{"compound": "manganese cobalt sulfide (MnCoS2)", "space_group": "R-3m", "method": "GGA-PBEsol", "atomic volume [Å³ per atom]": 13.6}
{"compound": "Ni2Cu5", "space_group": "R-3m", "method": "EAM (force field)", "atomic volume [Å³ per atom]": 11.6}
{"compound": "MgY2C2", "space_group": "P-6m2", "method": "GGA-PBEsol", "atomic volume [Å³ per atom]": 17.9}
{"compound": "Mo3Al", "space_group": "Immm", "method": "r²SCAN", "atomic volume [Å³ per atom]": 15.4}
{"compound": "ordered PdSi0.25Ge0.75", "space_group": "Pm", "method": "GGA-PBEsol", "atomic volume [Å³ per atom]": 15.5}
{"compound": "Li-Ag-In compound Li2AgIn", "space_group": "F-43m", "method": "GGA-PBEsol", "atomic volume [Å³ per atom]": 17.0, "measured": "volume = 17.74 Å³/atom (diffraction)"}
{"compound": "HfN8PbSi4", "space_group": "R3m", "method": "GGA-PBEsol", "atomic volume [Å³ per atom]": 10.5}
{"compound": "potassium bismuth sulfide (KBiS2)", "space_group": "R-3m", "method": "SevenNet-l3i5+D3(BJ) (machine-learned potential)", "atomic volume [Å³ per atom]": 26.6, "measured": "volume = 27.18 Å³/atom (293 K, diffraction)"}
{"compound": "Mg6Te5Se", "space_group": "P31m", "method": "GGA-PBE", "atomic volume [Å³ per atom]": 33.1}
{"compound": "TaWN2", "space_group": "Imm2", "method": "PET-OMat-S (machine-learned potential)", "atomic volume [Å³ per atom]": 10.7}
{"compound": "AlCl3", "space_group": "C2/m", "method": "PET-MAD-S 1.6+D3(BJ) (machine-learned potential)", "atomic volume [Å³ per atom]": 22.1, "measured": "volume = 22.09 Å³/atom (diffraction)"}
{"compound": "CsGeCl3", "space_group": "R3m", "method": "SevenNet-0+D3(BJ) (machine-learned potential)", "atomic volume [Å³ per atom]": 30.3}